{"compound": "Fe3Se4 (triiron tetraselenide)", "space_group": "No. 12", "method": "PBEsol", "lattice parameter a [Å]": 11.88, "unit-cell parameter b [Å]": 3.423, "lattice parameter c [Å]": 5.943, "D_calc [g/cm³]": 7.440, "average nearest-neighbour interatomic distance [Å]": 2.356, "lattice parameter β (conventional cell) [°]": 116.8, "experimental value": "b = 3.53 Å (diffraction, on the paper's own axes), density = 6.52 g/cm³ (monoclinic, pseudo NiAs type, powder, 293 K, X-ray density from cell, neutron diffraction)"}
{"compound": "HfNbSi2", "space_group": "Pmc21", "method": "PET-OMAD-S (machine-learned potential)", "remark": "without LO-TO splitting", "highest-frequency Γ mode without LO–TO splitting [1/cm]": 419}
{"compound": "FeTe (iron telluride)", "system": "nanosheet", "method": "PBEsol", "remark": "doubtful: the cells may be in different spin or electronic states, so their differences needn't come from the stated change", "average nearest-neighbour interatomic distance [Å]": 2.531, "vertical height h between the lowest and highest atoms [Å]": 3.621, "mean bond length between the Te site and its 4 nearest neighbours [Å]": 2.541}
{"compound": "Li2PbNAs", "space_group": "No. 123", "system": "biaxial ε∥ = +1%, (001) plane", "method": "rSCAN", "mean atomic volume [A^3/atom]": 16.3}